| Crystal | Symmetry | Case | Functional | Volume per atom [Å3/atom] | experimental value |
|---|---|---|---|---|---|
| InBiSbTe | P-1 | - | PBEsol | 30.6 | - |
| Pt5Sn | C2/m, no. 12 | - | r2SCAN-L | 16.4 | - |
| NbFePt2 | P4/mmm, no. 123 | - | r2SCAN+rVV10 | 14.7 | - |
| CdMgZnSSe2 | Cc, no. 9 | -1.5% uniaxial deformation along [010] | r2SCAN | 24.5 | - |
| ZrTiOSe | P-6m2, no. 187 | - | MACE-MPA-0 (machine-learned potential) | 15.0 | - |
| MgBaSi | P4/nmm, no. 129 | - | r2SCAN | 30.8 | volume 27.88 Å³/atom (diffraction) |
| Cs2PdF3Cl | Amm2 | - | HISS | 26.8 | - |
| Hf3TaO | Pm-3m, no. 221 | +4.5% uniaxial deformation along [110] | LDA | 16.7 | - |
| Ca10CuAg | I4/mmm, no. 139 | - | PET-OMAD-S (machine-learned potential) | 34.3 | - |
| GaAlIn2PAs3 | Pmm2 | - | WC | 24.7 | - |
| ordered In0.75Al0.25As | R3m, no. 160 | +2.4% uniaxial deformation along [11-20] | HSE06 | 27.3 | - |
| Cd5OS4 | I-4m2, no. 119 | - | SevenNet-l3i5 (machine-learned potential) | 24.0 | - |
| CaZnSbH | P3m1, no. 156 | - | LDA | 18.3 | - |
| GeSe2 | P3121, no. 152 | - | PBEsol | 26.1 | - |
| ordered AlAs0.2Sb0.8 | R3m, no. 160 | at a pressure of 1.5 GPa | HSE06 | 27.4 | - |
| TaAu3 | P63/mmc, no. 194 | - | PET-OMat-S (machine-learned potential) | 17.9 | - |
| Ga6N2P2SbAs | P1 | - | PBEsol | 18.2 | - |
| Ba2Zn3Al | Cm | - | PBEsol | 25.5 | - |
| Ni3In | Pm-3m, no. 221 | - | r2SCAN | 12.6 | - |
| LaZnSi | P-6m2, no. 187 | (0001) biaxial strain, ε = +2% | LDA | 22.0 | - |
| BiGaO3 | Cm, no. 8 | (001) biaxial strain, ε = +2% | AM05 | 13.3 | - |
| Cs2KRhH6 | Fm-3m, no. 225 | - | r2SCAN | 17.3 | - |
| BaSrCuO2Se | I4/mmm, no. 139 | - | HSE06 | 19.0 | - |
| TaNiGa | F-43m, no. 216 | (001) biaxial strain, ε = -1% | HSE06 | 15.2 | - |